DFT results

Q: What does r²SCAN+U give for tetragonal calcium vanadium oxide CaV4O9 (space group P4/n)?
A: The bulk modulus is 65 GPa.

Task: estimate the DFT-r2SCAN result for Fe3Rh2 (space group R-3m).
Answer: shear modulus 93 GPa and Young's modulus 241 GPa

Q: What does DFT-r2SCAN give for monoclinic calcium lutetium hafnium nitride CaLuHf2N4 (space group P2/m)?
A: The least plasma energy over polarisations is 4.84 eV, the ratio of the second-greatest to the greatest of the three principal plasma energies is 1, the share of sunlight that a flat surface absorbs is 48 %, the transmittance of daylight through a film 10 nm thick is 94 %, the plasmonic quality −ε1/ε2 at 633 nm is 0.00 and the reflectance at 633 nm is 3 %.

Task: estimate the DFT-r2SCAN result for tetragonal magnesium nickel hydride MgNi4H4 (space group I4/m) (spin-orbit: if heavy).
Answer: logarithmic mean energy of the phonons that couple in r2SCAN, with any correction for spin-orbit coupling 30.2 meV and product of λ and the phonons' mean square energy in r2SCAN, with any correction for spin-orbit coupling 1234 meV²

Task: estimate the DFT-r2SCAN result for cubic GeSi4Se6 (space group F-43m).
Answer: electronic permittivity by r2SCAN 6.12

Q: What does r²SCAN, for the best-conducting or the mean polarisation give for trigonal lanthanum aluminum iodide La2AlI3 (space group P-3m1) (remark: above a zero of ε1 at 0.51 eV that is too damped to count)?
A: The energy of the lowest plasmon for the best-conducting or the mean polarisation is 14.36 eV.

Q: What does DFT-r2SCAN give for Sc2ZnGa8 (space group P4/mmm)?
A: The energy of formation is -0.31 eV/atom.

Q: What does DFT-HSE06 give for AuScO2 (space group R-3m)?
A: The energy of formation is -2.32 eV/atom.

Q: What does DFT-r2SCAN give for the (110) surface of ScHfPd6 (space group Fm-3m)?
A: The work function is 4.16 eV.

Q: What does DFT-HSE06 give for CdZn5Se3S3 (space group Pmm2)?
A: The calculated least direct gap is 2.42 eV, the density is 4.77 g/cm³ and the energy above competing phases is 26 meV/atom.

Q: What does DFT-r2SCAN give for hexagonal vanadium technetium silicide VTcSi (space group P-62m)?
A: The bulk modulus is 226 GPa.

Q: What does Boltzmann equation in PET-MAD, on a structure that the potential relaxed and DFT didn't give for triclinic Ga2Sc2PbSr3O10 (space group P1) (temperature: 300)?
A: The mean lattice thermal conductivity at 300 K by the Boltzmann equation in a learned potential is 1.49 W/(m K), the lattice thermal conductivity in its best direction at 300 K by the Boltzmann equation in a learned potential is 1.58 W/(m K), the lattice thermal conductivity in its worst direction at 300 K by the Boltzmann equation in a learned potential is 1.35 W/(m K), the ratio of the best direction's lattice thermal conductivity to the worst's at 300 K by the Boltzmann equation in a learned potential is 1.17, the mean lattice thermal conductivity with one isotope of each element at 300 K by the Boltzmann equation in a learned potential is 1.49 W/(m K) and the mean width of the phonons, as a share of their frequency, at 300 K by the Boltzmann equation in a learned potential is 4.96 %.

Task: estimate the r²SCAN+rVV10 result for CsSb (space group Pnma).
Answer: volume 45.4 Å³/atom
In the lab, CsSb (P212121) shows a volume of 46.16 Å³/atom (diffraction).

Task: estimate the r²SCAN+D4 result for rhombohedral CdSb2Br2 (space group R-3m).
Answer: density 5.21 g/cm³ and energy above competing phases 37 meV/atom

Task: estimate the HSE06 with spin-orbit coupling where it matters, averaged at 300 K, over all directions result for hexagonal germanium monotelluride (space group P63mc) (carriers: holes).
Answer: mean hole mass in HSE06 0.22 mₑ
Experiment gives GeTe (R3m) a hole mass of 0.3 m_e (2e+20 carriers per cm³, density-of-states).

Q: What does DFT-HSE06 give for cubic Ta2Ti2LaLi3O12 (space group Pn-3)?
A: The electronic permittivity is 4.96, the lowest optical vibration at Γ is 35 cm⁻¹ and the highest vibration at Γ, with the longitudinal shift is 879 cm⁻¹.